First-principles data

When the (100) face of barium magnesium bismuth fluoride BaMgBiF [No. 129] (thickness t = 11.6 Å) is calculated with GGA-PBEsol, the E<sub>vac</sub> − E<sub>VBM</sub> is 3.31 eV.
When the hafnium titanium chromium carbide Hf<sub>2</sub>TiCrC<sub>4</sub> [No. 12] is calculated with GGA-PBEsol, the separation of the closest pair of atoms is 2.121 Å.
When the (100) face of actinium cobalt chloride Ac<sub>4</sub>CoCl<sub>5</sub> [No. 71] (thickness t = 8.0 Å) is calculated with HSE, the calculated electronic band gap is 0.44 eV.
We ran GGA-PBEsol on WIr2Ga [P4/mmm] and found that its E<sub>f</sub> is -0.39 eV per atom.
We ran optB88-vdW on a neutral zirconium monovacancy (13-fold site) in Zr<sub>6</sub>PdBi<sub>2</sub> intermetallic [No. 157] (27-atom cell, chemical potentials of the pure elements) (remark: doubtful: it includes the strain energy of another functional's geometry) and found that its defect formation enthalpy ΔH<sub>f</sub> is 1.90 eV.
When a 2D sheet of TaSeTe [No. 156] (1-layer) is calculated with r2SCAN+D3(BJ), the DOS within ~0.2 eV of E<sub>F</sub> is 0.689 states/eV per atom.
When the titanium aluminum nitride Ti<sub>3</sub>AlN [No. 63] is calculated with LDA, the V/N is 13.2 Å^3/atom.
We ran HSE on the (010) face of ruthenium copper oxide RuCuO<sub>4</sub> [No. 14] (thickness t = 8.7 Å) and found that its DOS within ~0.2 eV of E<sub>F</sub> is 0.247 states/eV per atom.
We ran r²SCAN on a neutral tellurium monovacancy (site 3 of 5) in Cd<sub>2</sub>Hg<sub>4</sub>STe<sub>5</sub> [No. 156] (36-atom cell, chemical potentials of the pure elements) and found that its defect formation enthalpy ΔH<sub>f</sub> is 2.68 eV.
We ran r²SCAN on Sr substituting for K in Rb3KAg2Sb2 [Pm] (1 in 4) and found that its lattice parameter along the a axis is 6.605 Å, its lattice parameter b is 6.443 Å, its c lattice constant is 7.169 Å, its ⟨d⟩ from the doped site to its 15 NNs is 4.028 Å and its per-atom volume change ΔV/V<sub>0</sub> is -0.633 %.
When a neutral magnesium monovacancy (site 2 of 2) in magnesium iridium indium oxide Mg<sub>2</sub>IrInO<sub>6</sub> [No. 146] (simulation box of 40 atoms) is calculated with r²SCAN (remark: not the ground state; doubtful), the total spin moment per cell is 10 μ_B.
We ran BEEF-vdW on D03 Fe3Ga [Fm-3m] and found that its DOS within ~0.4 eV of E<sub>F</sub> is 0.952 states/eV per atom, its spin polarization around the Fermi energy is -46.02 % and its max. atomic spin moment m<sub>s</sub> is 2.423 μ_B. In experiments on Fe3Ga (Fm-3m), the ordered moment is 2.5 μB (for Fe).
When Zr<sub>4</sub>AlC<sub>2</sub>Sb [No. 187] is calculated with LAK, the DOS within ~0.4 eV of E<sub>F</sub> is 0.375 states/eV per atom.
We ran GGA-PBEsol on chromium gallium carbide [No. 166] and found that its DOS within ~0.2 eV of E<sub>F</sub> is 0.821 states/eV per atom, its mean carrier speed at the Fermi energy is 2.413 10⁵ m/s, its spin polarization around the Fermi energy is -14.51 %, its Voigt–Reuss–Hill shear modulus is 75.93 GPa, its Young's modulus (Voigt–Reuss–Hill average) is 200.5 GPa and its C<sub>11</sub> is 315.4 GPa.
We ran vdW-DF-C09 on the (11-20) face of lithium barium aluminum fluoride LiBaAlF<sub>6</sub> [No. 149] (thickness t = 5.1 Å) and found that its electron affinity is 1.42 eV.
We ran GGA-PBEsol on Hf<sub>2</sub>TiCu<sub>3</sub>Ga<sub>3</sub> intermetallic [No. 38] and found that its V/N is 15.1 Å^3/atom.
When a 2D sheet of MnGeS<sub>4</sub> [No. 12] (2-layer) is calculated with rVV10, the E<sub>vac</sub> − E<sub>F</sub> is 6.35 eV.
When V substituting for Ta (15-fold site) in Ta4Cr3 [Cmmm] (1 in 16) is calculated with HSE, the ΔE<sub>sub</sub> is 0.64 eV.
When neutral interstitial niobium in rubidium niobium chloride Rb<sub>2</sub>NbCl<sub>6</sub> [No. 225] (simulation box of 36 atoms) is calculated with HSE, the DOS within ~0.4 eV of E<sub>F</sub> is 0.260 states/eV per atom.
When a lead-on-zirconium substitution in hafnium zirconium niobium nitride Hf<sub>2</sub>ZrNbN<sub>4</sub> [No. 166] (1 of 4 replaced) is calculated with rev-vdW-DF2, the DOS within ~0.4 eV of E<sub>F</sub> is 0.335 states/eV per atom.
When BaZrP2 [C2/m] is calculated with PET-OMat-S (machine-learned potential), the Voigt–Reuss–Hill shear modulus is 43.61 GPa, the Young's modulus (Voigt–Reuss–Hill average) is 108.9 GPa, the polycrystalline Poisson's ratio ν (Hill average) is 0.248, the longitudinal wave speed c<sub>L</sub> in a polycrystal is 5.205 km s⁻¹, the polycrystalline transverse sound velocity is 3.013 km s⁻¹ and the elastic-constant Debye temperature T<sub>D</sub> is 340.1 K.
When the (11-20) surface of LaPbSbO6 [P312] (5.5 Å film) is calculated with WC, the calculated electronic band gap is 1.68 eV.
When an antimony-on-zinc substitution (site 4 of 4) in mercury zinc telluride HgZn<sub>2</sub>Te<sub>3</sub> [No. 6] (1 of 8 replaced) is calculated with HSE, the calculated energy separation between the highest filled and lowest empty states is 0.000 eV.
We ran GGA-PBEsol on the (010) face of TiSn<sub>2</sub> intermetallic [No. 70] (thickness t = 9.7 Å) and found that its E<sub>vac</sub> − E<sub>F</sub> is 3.99 eV.